{"compound": "MnPd2", "space_group": "Immm", "method": "PBEsol+SOC", "remark": "not the ground state", "net spin moment [μB/atom]": 1.5}
{"compound": "lithium nickel bromide (LiNiBr4)", "space_group": "I-4, #82", "method": "r2SCAN+rVV10", "remark": "not the ground state; doubtful: it relaxed to a cell whose proportions differ from the given one's by over 8%", "net spin moment [μB/atom]": 0.5}
{"compound": "fluorite-type ErH2", "system": "-2% (110) biaxial strain", "method": "PBEsol", "net spin moment [μB/atom]": 0.8}
{"compound": "lithium chromium indium oxide (Li2CrInO4)", "space_group": "C2/m, #12", "method": "PBEsol+U", "net spin moment [μB/atom]": 0.0}
{"compound": "Mg-Sc-Mn compound MgSc3Mn2", "space_group": "P4/mmm, #123", "method": "PBEsol", "net spin moment [μB/atom]": 0.5}
{"compound": "MnZnS2", "space_group": "P-4m2", "system": "on the lattice of MnZnSe2", "method": "HSE06", "net spin moment [μB/atom]": 0.0}
{"compound": "BaNi2Ti2O7", "space_group": "I4/mmm", "method": "PBEsol", "remark": "not the ground state", "net spin moment [μB/atom]": 0.3}
{"compound": "chromium manganese cobalt silicide (CrMnCoSi)", "space_group": "F-43m, #216", "method": "WC", "remark": "doubtful", "net spin moment [μB/atom]": 0.5}
{"compound": "B1 CCr", "system": "+0.8% (110) biaxial strain", "method": "r2SCAN+SOC", "net spin moment [μB/atom]": 0.9}
{"compound": "lanthanum nickel oxide (La2NiO2)", "space_group": "I4/mmm, #139", "method": "r2SCAN", "remark": "doubtful: the cell's symmetry or starting geometry may have kept it from a lower structure", "net spin moment [μB/atom]": 0.2}
{"compound": "potassium gadolinium telluride (KGdTe2)", "space_group": "R-3m, #166", "method": "TASK", "net spin moment [μB/atom]": 1.8}
{"compound": "Ca2MnI6", "space_group": "P-31m", "method": "HISS", "net spin moment [μB/atom]": 0.6}
{"compound": "MnZnGe", "space_group": "P4/nmm", "method": "PBEsol", "remark": "not the ground state", "net spin moment [μB/atom]": 0.6}
{"compound": "manganese aluminum fluoride (MnAlF5)", "space_group": "Immm, #71", "system": "+1.6% (100) biaxial strain", "method": "r2SCAN", "net spin moment [μB/atom]": 0.7}
{"compound": "VSTe", "space_group": "P3m1", "method": "HISS", "net spin moment [μB/atom]": 0.5}
{"compound": "Nb-Mn-Ru-Ir compound NbMnRuIr", "space_group": "F-43m, #216", "method": "HSE12s", "net spin moment [μB/atom]": 1.2}
{"compound": "VFe2ZnN", "space_group": "P4/mmm", "method": "r2SCAN", "remark": "not the ground state", "net spin moment [μB/atom]": 1.2}
{"compound": "sodium iridium fluoride (NaIrF6)", "space_group": "R-3, #148", "method": "BLYP", "net spin moment [μB/atom]": 0.2}
{"compound": "Co-Pt-Ni-Al compound Co2PtNiAl2", "space_group": "P-4m2, #115", "method": "HISS", "remark": "doubtful", "net spin moment [μB/atom]": 0.6}
{"compound": "WRu3Co2", "space_group": "P-6m2", "method": "HSE06", "net spin moment [μB/atom]": 1.1}
{"compound": "GeMo4Sn3", "space_group": "P-43m, #215", "method": "PBEsol", "net spin moment [μB/atom]": 1.0}
{"compound": "calcium iron oxide (CaFeO4)", "space_group": "I41/a, #88", "method": "r2SCAN+rVV10", "net spin moment [μB/atom]": 0.0}
{"compound": "lanthanum cobalt arsenide (LaCo2As2)", "space_group": "Fmmm, #69", "method": "LDA", "net spin moment [μB/atom]": 0.3, "observed": "LaCo2As2 (I4/mmm): net moment = 0.176 μB/atom (with 1.98 Co atoms per formula unit, at 10 K, from the magnetisation in a field, on a polycrystal)"}
{"compound": "Ti-Mn-Ga compound TiMn2Ga", "space_group": "Fm-3m, #225", "system": "+1.2% (001) biaxial strain", "method": "PBEsol", "remark": "doubtful", "net spin moment [μB/atom]": 0.7}